Calculated properties

WC gives CoNb₆ [I4/mmm, No. 139] (+1.5% uniaxial strain along [001]) a near-Fermi-level density of states (DOS, window half-width ≈ 0.2 eV) of 1.111 states/eV per atom.

LDA gives WMoRuCu [Pmm2, No. 25] (at 5 GPa) a near-Fermi-level density of states (DOS, window half-width ≈ 0.2 eV) of 0.738 states/eV per atom and an average electron speed at the Fermi level of 4.009 10⁵ m/s.

PBEsol predicts that Y₂Ni₄InSi₃ [P4̄m2, No. 115] has a near-Fermi-level density of states (DOS, window half-width ≈ 0.2 eV) of 0.579 states/eV per atom.

rMS-RPBEl predicts that FeNi₂Te₄ [C2/m, No. 12] has a near-Fermi-level density of states (DOS, window half-width ≈ 0.2 eV) of 0.708 states/eV per atom, a degree of spin polarisation around EF of -14.31 % and a largest atomic spin magnetic moment of 0.901 μB.

PBEsol gives Re₂GaC [P6̄m2, No. 187] a near-Fermi-level density of states (DOS, window half-width ≈ 0.2 eV) of 0.685 states/eV per atom, an average electron speed at the Fermi level of 4.279 10⁵ m/s and a ΔE (vs. P63/mmc phase) of -156.0 meV/atom.

r2SCAN predicts that BaSrRhPb [R3m, No. 160] (on the lattice of BaSrRhGe) has a near-Fermi-level density of states (DOS, window half-width ≈ 0.2 eV) of 0.761 states/eV per atom and an average electron speed at the Fermi level of 2.648 10⁵ m/s.

PBEsol gives L10 CoPt [P4/mmm, No. 123] (+2.25% shear strain between [100] and [001]) a near-Fermi-level density of states (DOS, window half-width ≈ 0.2 eV) of 1.101 states/eV per atom, an average electron speed at the Fermi level of 3.836 10⁵ m/s, a degree of spin polarisation around EF of -61.92 %, a largest atomic spin magnetic moment of 1.799 μB, a strain energy Es of 3.073 meV/atom and a shear stress τ of 3.392 GPa. In the lab, CoPt (P4/mmm) shows an ordered moment of 1.7 μB (for Co, on a powder).

PBEsol predicts that Au2Pb5 [R-3m] (at 1 GPa) has a near-Fermi-level density of states (DOS, window half-width ≈ 0.2 eV) of 0.513 states/eV per atom.